Task: estimate the r2SCAN result for Li2HfF6 [P-31m] (at 9 GPa).
Answer: calculated band-gap energy 8.38 eV

Measurements on Ba2MgWO6 (Fm-3m) find a bulk modulus of 137 GPa (powder, high-pressure equation of state).
Q: What does PET-OMAD-S+D3(BJ) (machine-learned potential) give for double perovskite barium magnesium tungstate?
A: The bulk modulus K is 139 GPa.

Q: What does MS2 give for trigonal BaYCu2Ga2 [P-3m1, trigonal]?
A: The average DOS within approximately ±0.2 eV of the Fermi level is 0.696 states/eV per atom.

Q: What does HSE06+D3(BJ) give for trigonal NbW3S5Te3 [P3m1, trigonal] ((0001)-plane biaxial strain: +3%)?
A: The calculated band-gap energy is 0.00 eV.

Q: What does PBEsol give for CrTi2Te4 [C2/m] (spins parallel)?
A: The magnetic moment is 0.41 μ_B/atom.

Q: What does EAM (force field) give for tetragonal NiAu4 [I4/mmm, tetragonal]?
A: The atomic volume is 15.8 A^3/atom.

Q: What does HSE06 give for trigonal CuLi2IrH6 [P-3m1, trigonal]?
A: The formation energy is -0.37 eV per atom.

Q: What does PET-MAD-S 1.6 (machine-learned potential) give for MgPd5Ga2 [I4/mmm]?
A: The modulus of rigidity (Hill average) is 51.81 GPa, the Hill-averaged Young's modulus is 137.4 GPa, the single-crystal elastic constant C11 is 194.5 GPa, the single-crystal elastic constant C12 is 98.07 GPa, the single-crystal elastic constant C13 is 109.7 GPa and the single-crystal elastic constant C33 is 160.5 GPa.

Q: What does PET-OMAD-S (machine-learned potential) give for Ta8Li [I4/mmm]?
A: The atomic volume is 17.1 A^3/atom.

Task: estimate the AM05 result for orthorhombic SrCa2Sn4 [Immm, orthorhombic].
Answer: atomic volume 31.0 A^3/atom

Task: estimate the r²SCAN+rVV10 result for tetragonal Ni9ZnSb2 [P4/mmm, tetragonal].
Answer: average DOS within approximately ±0.4 eV of the Fermi level 0.583 states/eV per atom, near-EF spin polarization -18.81 % and largest on-site spin moment 0.530 μ_B

Q: What does LDA give for A15 Ta3Au [Pm-3n] (-2% biaxial strain in the (111) plane)?
A: The average DOS within approximately ±0.2 eV of the Fermi level is 1.391 states/eV per atom.